{"formula": "Al2PAs", "sg": "P-4m2", "xc": "DFT-PBEsol", "volume [Å³ per atom]": 21.7}
{"formula": "ScTaC2", "sg": "R-3m", "case": "+1.6% biaxial strain in the (0001) plane", "xc": "DFT-PBEsol", "volume [Å³ per atom]": 11.7}
{"formula": "Pb2Ni2OF6", "sg": "Fd-3m", "xc": "PBE+U", "volume [Å³ per atom]": 14.7}
{"formula": "δ2-MoN", "lab value": "MoN (P63mc): volume 10.01 Å³/atom (diffraction)", "xc": "DFT-PBE", "volume [Å³ per atom]": 10.3}